Computed values

With DFT-PBE, we obtain for Hf₂N₃Nb [P3̄m1] (remark: doubtful: it includes the strain energy of another functional's geometry) a formation enthalpy of -1.56 eV per atom.
With DFT-PBEsol, we obtain for HfN₃TaZr [P3m1] a formation enthalpy of -1.69 eV per atom.
With DFT-PBEsol, we obtain for corundum-type O₃Ti₂ a formation enthalpy of -3.04 eV per atom. Experiment gives O3Ti2 (R-3c) a formation enthalpy of -1521 kJ/mol (298 K, Kubaschewski thermochemical tables).
Calculations on Ir₃Ni₂RuSi₃ [P3m1] with rSCAN (remark: doubtful: it includes the strain energy of another functional's geometry) yield a formation enthalpy of -0.18 eV per atom.
Calculations on CoNiSi₄ [P4/mmm] with DFT-PBEsol yield a formation enthalpy of -0.56 eV per atom.
Calculations on Mo₃Si₈Zr [C222] with DFT-PBEsol yield a formation enthalpy of -0.51 eV per atom.
Calculations on MoSe₄W [P6̄m2] with rev-vdW-DF2 yield a formation enthalpy of -0.64 eV per atom.
With optB88-vdW, we obtain for 2H-SSeW [P6₃mc] a formation enthalpy of -0.78 eV per atom.
Calculations on GaO₃Sc [R32] with DFT-r2SCAN yield a formation enthalpy of -2.93 eV per atom.
With DFT-r2SCAN, we obtain for K2SnGeBr6 [Pm] a formation enthalpy of -1.35 eV per atom.
Calculations on CO₈Si₃ [P3m1] with DFT-PBEsol yield a formation enthalpy of -2.24 eV per atom.
With DFT-r2SCAN, we obtain for Co₂NbRu [P4/mmm] (remark: doubtful: it includes the strain energy of another functional's geometry) a formation enthalpy of -0.05 eV per atom.
Calculations on Ba₂FeO₆V [Pmm2] with DFT-PBE (remark: doubtful: it includes the strain energy of another functional's geometry) yield a formation enthalpy of -2.56 eV per atom.
With optB86b-vdW, we obtain for BiO₃Sc [R3c] (remark: doubtful: it includes the strain energy of another functional's geometry) a formation enthalpy of -2.60 eV per atom.
Calculations on Ag₂NiSn [Pmm2] with DFT-PBEsol yield a formation enthalpy of 0.02 eV per atom.
With SevenNet-l3i5 (machine-learned potential), we obtain for GeHfO₄ [I4̄m2] a formation enthalpy of -2.48 eV per atom.